DFT results

We ran DFT-LDA on Pb2AlGaMn2 (space group P4mm) (remark: doubtful: the result may owe much to the strain of another method's geometry) and found that its DOS near E_F (about ±0.2 eV) is 0.785 states/eV per atom, its near-E_F spin polarization is -18.77 % and its maximum spin magnetic moment on a single atom is 2.891 μB.
When GaIn3N2As2 (space group R3m) is calculated with SevenNet-l3i5 (machine-learned potential), the ΔH_f is 0.07 eV per atom.
We ran GGA-PBEsol on AlGaSc2O6 (space group R3) (remark: doubtful) and found that its directional harmonic mean hole mass ⟨1/m_h*⟩⁻¹ is 1.074 mₑ.
When TiHfPb2O6 (space group P4mm) is calculated with SCAN (remark: doubtful), the conduction-band effective mass is 0.51 mₑ.
In the lab, SnNi (phase not stated) shows a formation enthalpy of -62.7 kJ/mol (298 K). When SnNi (space group Pnma) is calculated with r2SCAN+rVV10 (remark: doubtful: it includes the strain energy of another functional's geometry), the ΔH_f is -0.18 eV per atom.
We ran DFT-LDA on trigonal tellurium and found that its lowest zone-center optical phonon frequency (negative if imaginary) is 79.66 cm⁻¹.
When AlGaAs2 (space group P-4m2) ((001)-plane biaxial strain: -3%) is calculated with GW (G0W0@PBE), the computed minimum vertical band gap is 1.934 eV.
We ran PET-OMAD-S (machine-learned potential) on Ag3Al5 (space group P4/mmm) (+1% biaxial strain in the (001) plane) and found that its total energy per atom referenced to zero strain is 1.676 meV/atom and its half-trace of the in-plane stress tensor (compression negative) is 1.596 GPa.
We ran GGA-PBEsol on GaScAs2 (space group R-3m) and found that its atomic volume is 19.5 A^3/atom.
Experimentally, unstrained Nb2Se3 (P21/m) has a volume of 20.02 Å³/atom (diffraction). When Nb2Se3 (space group P21/m) ((001)-plane biaxial strain: -1%) is calculated with r²SCAN, the atomic volume is 20.3 A^3/atom.
Experimentally, unstrained PbTiO3 (P4mm) has a volume of 12.63 Å³/atom (diffraction). When tetragonal lead(II) titanate ((001)-plane biaxial strain: +1.6%) is calculated with GGA-PBE (remark: doubtful: it relaxed to a cell whose proportions differ from the given one's by over 8%), the atomic volume is 14.0 A^3/atom.
We ran rev-vdW-DF2 on Mn2AsCl (space group P4mm) ((001) plane strained biaxially by +2.4%, remaining dimensions unchanged) and found that its maximum spin magnetic moment on a single atom is 3.590 μB, its total energy per atom referenced to zero strain is 3.097 meV/atom and its half-trace of the in-plane stress tensor (compression negative) is 1.254 GPa.
We ran GGA-PBEsol on TaZrHf2O8 (space group Amm2) (-1.5% uniaxial strain parallel to [010]) and found that its maximum first-shell bond length around zirconium is 2.363 Å and its avg. transverse strain ε_T is 0.548 %.
We ran GGA-PBE on SnSi5C6 (space group Cm) and found that its bulk elastic modulus is 194 GPa.
We ran GGA-PBE on SnZrPb2O6 (space group P4mm) and found that its conduction-band effective mass is 0.35 mₑ.
When GeSi2O6 (space group C222) ((010)-plane biaxial strain: +0.8%) is calculated with PBEsol+D3(BJ) (remark: doubtful), the directional harmonic mean hole mass ⟨1/m_h*⟩⁻¹ is 2.712 mₑ.